Simulation summary

PET-OMat-S (machine-learned potential) gives Cd₆Ru [Fm3̄m] a volume of 21.3 Å³ per atom.
In the lab, Sn2CeLi (Cmcm) shows a volume of 22.71 Å³/atom (diffraction). PET-OMat-S (machine-learned potential) predicts that Sn₂CeLi [Cmcm] has a volume of 24.7 Å³ per atom.
MACE-MPA-0 (machine-learned potential) gives AgPd₄O₈ [C2/m] a volume of 14.3 Å³ per atom.
r2SCAN gives HfLaGe₃ [P6₃/mmc] a volume of 21.9 Å³ per atom.
PET-MAD-S 1.6 (machine-learned potential) predicts that InRbTe [P2₁/m] has a volume of 39.3 Å³ per atom.
r2SCAN0 predicts that Ga₃AlNPAs₂ [Cm] has a volume of 18.4 Å³ per atom.
HSE06+D3 gives TeSe₃O₈ [Pm] a volume of 15.0 Å³ per atom.
HSE06 predicts that GaAlMn₂Ge₂ [Imma] (remark: doubtful) has a volume of 17.0 Å³ per atom.
SevenNet-l3i5 (machine-learned potential) gives CoHfSi [P4/nmm] a volume of 14.9 Å³ per atom.
PBEsol predicts that CaSrBa₂SeS₃ [Pm] has a volume of 28.8 Å³ per atom.
MACE-MPA-0 (machine-learned potential) gives ilmenite SnZnO₃ a volume of 11.9 Å³ per atom.
r2SCAN predicts that Sn₂AuAg [Pnnm] has a volume of 23.0 Å³ per atom.
r2SCAN gives PtCa₂P [Amm2] a volume of 22.9 Å³ per atom.
HSE06 predicts that ordered Mg₀.₅Cd₀.₅Se [I4̄2d] has a volume of 27.6 Å³ per atom.
In experiments on AgCNS (Pnnm), the volume is 20.16 Å³/atom (diffraction). r2SCAN predicts that orthorhombic AgCNS [Pnnm] has a volume of 20.0 Å³ per atom.
PET-MAD-S 1.6+D3(BJ) (machine-learned potential) gives Cd₂ZnHgS₄ [Amm2] a volume of 23.6 Å³ per atom.
PBEsol predicts that Al₂Ca₂SiGeO₈F₂ [C2] has a volume of 11.1 Å³ per atom.
r2SCAN+rVV10 predicts that PtSn₂Se₆ [P3̄1m] has a volume of 25.3 Å³ per atom.
PBEsol gives V8Ni7Rh [Imm2] a volume of 11.8 Å³ per atom.
r2SCAN predicts that SnCo₂Mn₂Ti₂Ge [P4̄m2] has a volume of 12.8 Å³ per atom.
PBEsol gives NiRb₂Br₅ [I4mm] a volume of 32.6 Å³ per atom.
r2SCAN gives Zn₃LiCo₈Ge₄ [I4/mmm] a volume of 11.4 Å³ per atom.
r2SCAN predicts that ordered Sn₀.₇₅Ge₀.₂₅C [P4̄3m] has a volume of 15.0 Å³ per atom.
HSE06 gives BaSiSe3 [C2/m] a volume of 29.4 Å³ per atom.
In the lab, NaK2BP2 (C2/m) shows a volume of 27.16 Å³/atom (diffraction). r2SCAN gives NaK₂BP₂ [C2/m] a volume of 27.0 Å³ per atom.
r2SCAN gives Co₅Zr₄Sc [P4/mmm] a volume of 16.4 Å³ per atom.
PBEsol predicts that AlZnAsS [R3m] has a volume of 21.1 Å³ per atom.
MACE-MPA-0 (machine-learned potential) gives CdNi₄Lu [F4̄3m] a volume of 14.2 Å³ per atom.
PBEsol predicts that MgSr₂S₃ [P3̄m1] has a volume of 23.3 Å³ per atom.
HSE06 gives ZrSeS [Imma] a volume of 25.0 Å³ per atom.
r2SCAN predicts that CrW₂TiN₂ [P4mm] has a volume of 11.1 Å³ per atom.
PBEsol gives Ir₂ZrSc [P4/mmm] a volume of 16.8 Å³ per atom.